Simulation summary

DFT-LDA gives SnSi3 in Fmm2 (+3.6% shear strain between [100] and [001]) a minimum optical phonon frequency ω<sub>min</sub> at the Γ point (imaginary modes negative) of 97.15 cm-1.

PET-OMAD-S (machine-learned potential) predicts that NbTi3C4 in Pmmm (-1.2% biaxial strain in the (001) plane) has a mean atomic volume of 10.0 Å³ per atom.

GGA-PBEsol predicts that trigonal Cu<sub>2</sub>GaAl<sub>2</sub> in P3m1 (under 6 GPa) has a density of electronic states g(E) within roughly 0.2 eV on either side of the Fermi level of 0.269 states/eV per atom.

GGA-PBEsol gives LaSi2NbO8 in I-4m2 a mean atomic volume of 11.8 Å³ per atom.

GGA-PBE predicts that rhombohedral GaAl<sub>3</sub>N<sub>4</sub> in R-3m (biaxial ε<sub>∥</sub> = -0.75%, (11-20) plane) has a strain-induced change in total energy of 1.985 meV per atom and a mean biaxial stress (tension positive) of -4.718 GPa.

GGA-PBEsol predicts that a 2D slab of PbGeS<sub>2</sub>Se<sub>2</sub> (strained +1.6% along both in-plane axes) has a density of electronic states g(E) within roughly 0.2 eV on either side of the Fermi level of 0.278 states/eV per atom.

GGA-PBE gives tetragonal Fe<sub>4</sub>Co<sub>3</sub>Pt in P4/mmm a density of electronic states g(E) within roughly 0.2 eV on either side of the Fermi level of 0.912 states/eV per atom, a spin polarisation near the Fermi level of -67.25 % and a maximum site-projected spin moment of 2.811 μB.

r²SCAN gives rhombohedral GdTaP<sub>2</sub>Cl<sub>2</sub> in R-3m a net magnetic moment μ of 1.17 μ_B/atom.

rev-vdW-DF2 gives a sheet of SnGeO2 a calculated min. direct gap of 2.164 eV.

GGA-PBEsol predicts that orthorhombic TiTaAl<sub>2</sub> in Amm2 (biaxial ε<sub>∥</sub> = +1%, (010) plane) has a longest Al–neighbour distance in the first coordination sphere of 2.900 Å and an ε<sub>⊥</sub> (normal to the (010) plane) of -0.495 %.

DFT-LDA gives trigonal Ta<sub>5</sub>WN<sub>6</sub> in P-31m a density of electronic states g(E) within roughly 0.4 eV on either side of the Fermi level of 0.288 states/eV per atom.

r²SCAN predicts that a 2D slab of Bi<sub>3</sub>SbTe<sub>6</sub> (strained -1.5% along both in-plane axes) has an electron affinity χ of 3.94 eV.

r²SCAN predicts that cubic aluminium trifluoride (AlF<sub>3</sub>) in Pm-3m (biaxial ε<sub>∥</sub> = -2%, (001) plane) has a conduction-band effective mass of 0.58 m_e.

PET-OMat-S+D3(BJ) (machine-learned potential) predicts that orthorhombic Al<sub>2</sub>PAs in Pmn2<sub>1</sub> has a minimum optical phonon frequency ω<sub>min</sub> at the Γ point (imaginary modes negative) of 83.09 cm-1.

SCAN gives hexagonal In<sub>2</sub>SeS in P6<sub>3</sub>mc a conduction-band effective mass of 0.13 m_e.

EAM (force field) predicts that dhcp aluminium in P6<sub>3</sub>/mmc has a mean atomic volume of 16.9 Å³ per atom. In the lab, Al (Fm-3m) shows a volume of 16.60 Å³/atom (diffraction).

PBE+D3 gives cubic Zn<sub>2</sub>SSe in F-43m (remark: doubtful: it includes the strain energy of another functional's geometry) an energy relative to the ordered P-4m2 structure of 3.032 meV per atom.

PBE+D3(BJ) predicts that trigonal In<sub>4</sub>SeS<sub>3</sub> in P3m1 (remark: without LO-TO splitting) has a highest Γ-point phonon frequency of 281 cm-1.

GGA-PBEsol predicts that monoclinic Cs<sub>2</sub>AuCuO<sub>2</sub> in C2/m has a polycrystalline shear wave velocity of 1.045 km s⁻¹ and a Debye temperature derived from elastic moduli of 116.1 K.

GGA-PBEsol predicts that monoclinic Co<sub>4</sub>B<sub>3</sub> in C2/c (+1% [100] uniaxial strain) has a longest Co–neighbour distance in the first coordination sphere of 2.233 Å and an average lateral strain of -0.372 %.

r²SCAN predicts that trigonal InGaAlP<sub>3</sub> in P3m1 has a formation energy per atom of -0.52 eV atom⁻¹.

PET-OMAD-S (machine-learned potential) gives trigonal PbSi<sub>3</sub>C<sub>2</sub>Ge<sub>2</sub> in P3m1 a formation energy per atom of 0.21 eV atom⁻¹.

PET-OMat-S+D3(BJ) (machine-learned potential) predicts that cubic Cd<sub>4</sub>Te<sub>3</sub>Se in P-43m has a minimum optical phonon frequency ω<sub>min</sub> at the Γ point (imaginary modes negative) of 27.82 cm-1.

PET-OMAD-S (machine-learned potential) gives tetragonal Au<sub>3</sub>La in P4/mmm a formation energy per atom of -0.40 eV atom⁻¹.

MACE-MPA-0 (machine-learned potential) predicts that Hf3TiC4 in Cmmm has a mean atomic volume of 12.1 Å³ per atom.

DFT-LDA predicts that a 2D slab of gallium monosulfide (GaS) (strained +2.4% along both in-plane axes) (remark: without LO-TO splitting) has a highest Γ-point phonon frequency of 361 cm-1.

GGA-PBE predicts that orthorhombic HfTiSi<sub>4</sub> in Amm2 has a unit-cell parameter a of 3.616 Å, a cell length b of 3.612 Å, a lattice parameter c of 14.13 Å, a calculated density of 6.093 g/cm³, a mean distance to the closest neighbouring atom of 2.537 Å and a minimum first-shell coordination distance d<sub>min</sub> of Ti of 2.615 Å.

PET-MAD-S 1.6 (machine-learned potential) gives trigonal Rb<sub>3</sub>BiSbCl<sub>9</sub> in P3m1 (remark: without LO-TO splitting) a highest Γ-point phonon frequency of 304 cm-1.

DFT-LDA predicts that B20 nickel monosilicide in P2<sub>1</sub>3 (biaxial ε<sub>∥</sub> = -1%, (001) plane) has a density of electronic states g(E) within roughly 0.2 eV on either side of the Fermi level of 0.319 states/eV per atom, a strain-induced change in total energy of 1.265 meV per atom and a mean biaxial stress (tension positive) of -1.723 GPa.

GGA-PBE predicts that tetragonal Co<sub>2</sub>PdPtCu<sub>4</sub> in P4mm (biaxial ε<sub>∥</sub> = +0.75%, (001) plane) has a density of electronic states g(E) within roughly 0.2 eV on either side of the Fermi level of 0.752 states/eV per atom, a spin polarisation near the Fermi level of -51.54 %, a maximum site-projected spin moment of 1.789 μB, a strain-induced change in total energy of 0.615 meV per atom and a mean biaxial stress (tension positive) of 1.074 GPa.

HSE predicts that trigonal InBNP in P3m1 has a calculated min. direct gap of 0.623 eV.

GGA-PBE predicts that trigonal InGaSb<sub>2</sub> in P3m1 (remark: doubtful) has a Hill-averaged shear modulus G<sub>H</sub> of 22.50 GPa, a Young's modulus (Voigt–Reuss–Hill average) of 56.73 GPa, an elastic stiffness coefficient c<sub>11</sub> of 71.23 GPa, an elastic stiffness coefficient c<sub>12</sub> of 25.99 GPa, an elastic stiffness coefficient c<sub>13</sub> of 18.70 GPa and an elastic stiffness coefficient c<sub>33</sub> of 86.32 GPa.